Experimentally, CuNiO2 (phase not stated) has a band gap of 2.4 eV (sol-gel film on p-Si). Calculations on monoclinic copper nickel oxide (CuNiO$_{2}$) (C2/m, monoclinic) (+0.5% (001) biaxial strain) with DFT (r2SCAN) (remark: doubtful) yield a calculated bandgap energy of 0.34 eV.

With r2SCAN+D3(BJ), we obtain for orthorhombic ordered AlP$_{0.6}$As$_{0.4}$ (Imm2, orthorhombic) a hole effective mass (harmonic mean over directions) of 0.371 m_0.

With hybrid DFT (HSE06), we obtain for Ir2CoAl4 (R-3m) a lowest optical-branch frequency at the BZ center (negative for an imaginary mode) of 74.20 cm-1.

Calculations on tetragonal TiPd$_{2}$ intermetallic (I4/mmm, tetragonal) (uniaxially strained by +1% along [100]) with DFT (r2SCAN) yield a V/N of 15.2 Å3/atom.

With r2SCAN+D4, we obtain for Be2Zn3Se4Te (R3m) (-3% biaxial strain in the (11-20) plane) a V/N of 20.6 Å3/atom.

With hybrid DFT (HSE06), we obtain for Ag2ZnSiS2TeSe (P1) a highest Γ-point phonon frequency of the simulation cell of 497.9 cm-1 and an excess enthalpy over a mechanical mixture of C2 Ag$_{2}$ZnSiS$_{2}$Te$_{2}$ and C2 Ag$_{2}$ZnSiS$_{2}$Se$_{2}$ of 4.741 meV atom⁻¹.

With r2SCAN+D3(BJ), we obtain for trigonal hafnium vanadium iodide (HfVI$_{6}$) (P$\bar{3}$1m, trigonal) (remark: not the ground state) a V/N of 37.9 Å3/atom.

With hybrid DFT (HSE06), we obtain for orthorhombic strontium palladium oxide (Sr$_{2}$Pd$_{3}$O$_{5}$) (Cmmm, orthorhombic) (remark: doubtful) a calculated E$_{g}$^dir of 1.069 eV.

Calculations on stannite-type silver zinc tin sulfide (-0.5% (110) biaxial strain) with RS-DDH yield a calculated E$_{g}$^dir of 1.429 eV.

Calculations on NaSrSCl (R3m) with DFT-PBEsol yield a calculated E$_{g}$^dir of 3.214 eV.

With hybrid DFT (HSE06), we obtain for HfTaNb2C4 (Cmmm) an enthalpy of formation of -0.82 eV per atom.

Calculations on rhombohedral ordered Cs$_{1.5}$Li$_{1.5}$As (R$\bar{3}$m, rhombohedral) with DFT (LDA) yield a single-crystal elastic constant C33 of 26.80 GPa, a single-crystal elastic constant C44 of 8.82 GPa, a Hill-averaged Poisson ratio of 0.350, a longitudinal sound speed in the polycrystalline material of 2.607 km/s, a transverse elastic wave velocity in the polycrystal of 1.251 km/s and a Debye characteristic temperature from elastic data of 133.6 K.

With r2SCAN+D3(BJ), we obtain for monoclinic magnesium zinc iodide (Mg$_{2}$ZnI$_{6}$) (C2/m, monoclinic) (remark: doubtful) a hole effective mass (harmonic mean over directions) of 0.765 m_0.

Experimentally, SnSe2 (P-3m1) has a volume of 25.64 Å³/atom (diffraction). With hybrid DFT (HSE06), we obtain for monoclinic SnSe$_{2}$ (tin diselenide) (P2$_{1}$, monoclinic) a V/N of 34.6 Å3/atom.

With PET-MAD-S 1.6 (machine-learned potential), we obtain for rhombohedral ordered SnS$_{0.375}$Se$_{0.5}$Te$_{0.125}$ (R3m, rhombohedral) a polycrystalline shear modulus in the Voigt-Reuss-Hill approximation of 16.21 GPa, a modulus of elasticity (Hill average) of 41.02 GPa, a single-crystal elastic constant C11 of 71.85 GPa, a single-crystal elastic constant C12 of 23.13 GPa, a single-crystal elastic constant C13 of 23.57 GPa and a single-crystal elastic constant C33 of 24.01 GPa.

Calculations on trigonal AlBPSb (P3m1, trigonal) (+2% (0001) biaxial strain) with SCAN0 yield a calculated bandgap energy of 2.12 eV.